Relaxed structures from a DFT study of Pd on Si's site in ZrSiO4 (I41/amd)

They can include metastable forms and reference structures, such as a clean host or a free molecule. Learned potentials proposed many of the starting structures, and made any amorphous part.

A periodic cell (O64PdSi15Zr16, charge -1, atomic moments summing to 0.9 μB), relaxed in r2SCAN with forces of up to 0.13 eV/Å left:
96
Lattice="6.6226 -6.6226 5.988 6.6226 6.6226 5.988 -6.6226 -6.6226 5.988" pbc="T T T"
O -1.203 -1.612 2.657
O 1.237 -1.612 2.698
Si -0.001 -1.642 3.747
O 1.354 1.278 3.661
Zr 3.357 1.619 3.822
O 3.322 -2.896 4.179
O 3.392 -0.467 4.159
O 0 -2.896 4.788
O -0.091 -0.495 4.889
Zr 0.003 -4.97 5.234
Si 3.309 -1.665 5.235
O 4.478 -5.069 5.582
O 2.077 -4.973 5.683
O -4.531 -4.923 5.654
O -2.093 -4.949 5.688
O 4.58 1.647 5.693
O 2.136 1.687 5.786
O 2.078 -1.653 6.291
O 4.506 -1.582 6.312
Zr 6.593 -1.617 6.648
Si -3.33 -4.985 6.743
Si 3.331 -4.976 6.724
Zr -0.011 -1.673 6.731
Zr 6.636 5.059 6.729
O 6.248 -3.62 6.808
Si 3.378 1.665 6.79
O 6.698 -6.153 6.977
O 0.01 -6.184 7.14
O 0.01 -3.754 7.147
O 6.641 0.464 7.167
O 6.641 2.913 7.175
O -3.294 -6.213 7.795
O 3.36 -6.178 7.814
O -3.434 -3.787 7.845
O 3.362 -3.738 7.772
O 3.398 2.893 7.845
O 3.359 0.442 7.852
Zr -3.304 -8.283 8.232
Zr 3.337 -8.261 8.228
Si 0.038 -4.971 8.225
Pd 6.992 -4.604 8.228
Zr 3.313 -1.655 8.227
Si 6.625 1.687 8.233
O -1.206 -8.236 8.606
O 1.245 -8.198 8.614
O 7.809 -1.79 8.613
O -1.233 -1.7 8.648
O 1.218 -1.677 8.636
O 5.384 -1.644 8.663
O -1.185 -4.957 9.292
O 1.264 -4.955 9.284
O 5.411 1.658 9.317
O 7.843 1.66 9.311
O 5.444 -4.9 9.482
Si 0.017 -8.218 9.669
Zr 3.41 -4.96 9.73
Si -0.001 -1.673 9.707
Si 6.612 -1.681 9.715
Zr 9.923 1.637 9.728
Zr 3.315 1.665 9.748
O 3.316 -9.483 10.147
O 3.3 -2.868 10.14
O 9.886 -0.471 10.122
O 3.332 -7.053 10.166
O 9.946 -2.896 10.163
O 3.298 -0.429 10.174
O 0.038 -9.46 10.673
O -0.007 -0.437 10.736
O -0.001 -7.017 10.766
O 0.014 -2.871 10.796
O 6.673 -2.882 10.804
O 6.649 -0.444 10.769
Zr -0.037 -11.574 11.181
Si 3.306 -8.277 11.227
Zr 0.044 -4.929 11.223
Si 3.312 -1.663 11.223
Si 9.942 -1.668 11.221
Zr 6.647 -5.01 11.265
O 2.102 -4.959 11.65
O 4.538 -4.981 11.711
O 2.078 -8.274 12.283
O 4.504 -8.331 12.324
O 2.106 -1.675 12.306
O 4.546 -1.676 12.273
O 8.736 -1.659 12.3
O 11.167 -1.641 12.28
Si 3.301 -4.975 12.739
Zr 6.64 -1.659 12.696
O 6.626 -6.204 13.176
O 6.637 -3.731 13.166
O 3.272 -6.207 13.799
O 3.297 -3.756 13.811
Zr 3.299 -8.298 14.217
Si 6.635 -4.962 14.218
O 5.392 -4.97 15.259
O 7.865 -4.96 15.269

A periodic cell (O64PdSi15Zr16, charge -3, atomic moments summing to 0.9 μB), relaxed in r2SCAN with forces of up to 0.11 eV/Å left:
96
Lattice="6.6226 -6.6226 5.988 6.6226 6.6226 5.988 -6.6226 -6.6226 5.988" pbc="T T T"
O 1.23 -1.656 2.665
O -1.229 -1.648 2.72
Si 0.026 -1.665 3.745
Zr 3.174 1.661 3.772
O 3.313 -2.87 4.18
O 3.314 -0.443 4.176
O 0.002 -2.924 4.788
O 0.208 -0.55 4.908
Zr 0.011 -4.991 5.239
Si 3.323 -1.655 5.244
O -4.47 -4.984 5.612
O 4.519 -4.942 5.644
O -2.067 -4.98 5.687
O 2.099 -4.972 5.677
O 4.548 1.661 5.684
O 2.103 1.633 5.772
O 2.132 -1.694 6.344
O 4.546 -1.644 6.299
Zr 6.65 -1.658 6.649
Si -3.311 -4.964 6.741
Si 3.331 -4.974 6.747
Zr 0.029 -1.678 6.728
Zr 6.627 5.105 6.708
Si 3.351 1.655 6.769
O 6.818 -3.59 6.879
O 6.667 -6.227 6.971
O 0.006 -6.196 7.147
O 0.016 -3.768 7.152
O 6.638 0.455 7.16
O 6.624 2.895 7.173
O -3.335 -6.187 7.799
O 3.294 -6.21 7.785
O -3.315 -3.726 7.781
O 3.303 -3.744 7.808
O 3.365 0.427 7.831
O 3.352 2.88 7.834
Zr -3.328 -8.252 8.234
Zr 3.322 -8.266 8.238
Si -0.004 -4.985 8.242
Zr 3.332 -1.661 8.235
Si 6.633 1.673 8.225
Pd 5.92 -4.483 8.365
O -1.234 -8.226 8.623
O 1.217 -8.246 8.593
O -1.222 -1.706 8.617
O 1.232 -1.692 8.636
O 5.409 -1.631 8.648
O 7.871 -1.642 8.674
O -1.233 -4.968 9.29
O 1.219 -4.984 9.302
O 5.415 1.642 9.311
O 7.847 1.64 9.316
O 7.876 -4.962 9.486
Si 0.004 -8.237 9.669
O 5.23 -5.688 9.739
Si -0.003 -1.687 9.69
Si 6.633 -1.683 9.711
Zr 3.32 1.65 9.736
Zr 9.952 1.665 9.744
Zr 3.38 -4.989 9.793
O 3.134 -7.1 10.148
O 3.33 -2.863 10.139
O 9.954 -2.86 10.15
O 3.325 -9.516 10.168
O 3.325 -0.44 10.155
O 9.957 -0.429 10.157
O 0.018 -9.481 10.662
O -0.012 -0.437 10.684
O 0.01 -7.036 10.762
O 0 -2.884 10.774
O 6.599 -2.871 10.817
O 6.628 -0.451 10.783
Si 3.308 -8.284 11.22
Zr 6.629 -5.036 11.161
Zr -0.01 -4.94 11.218
Si 3.321 -1.66 11.222
Si 9.945 -1.652 11.223
Zr 0.038 -11.595 11.293
O 2.079 -4.959 11.676
O 4.52 -4.782 11.785
O 4.559 -8.241 12.248
O 2.13 -8.257 12.32
O 2.104 -1.671 12.281
O 8.717 -1.666 12.275
O 11.148 -1.654 12.304
O 4.53 -1.649 12.297
Zr 6.624 -1.683 12.699
Si 3.276 -4.919 12.77
O 6.604 -6.211 13.169
O 6.65 -3.732 13.176
O 3.305 -6.171 13.807
O 3.223 -3.721 13.859
Zr 3.309 -8.278 14.212
Si 6.627 -4.97 14.22
O 5.389 -4.953 15.269
O 7.87 -4.992 15.266
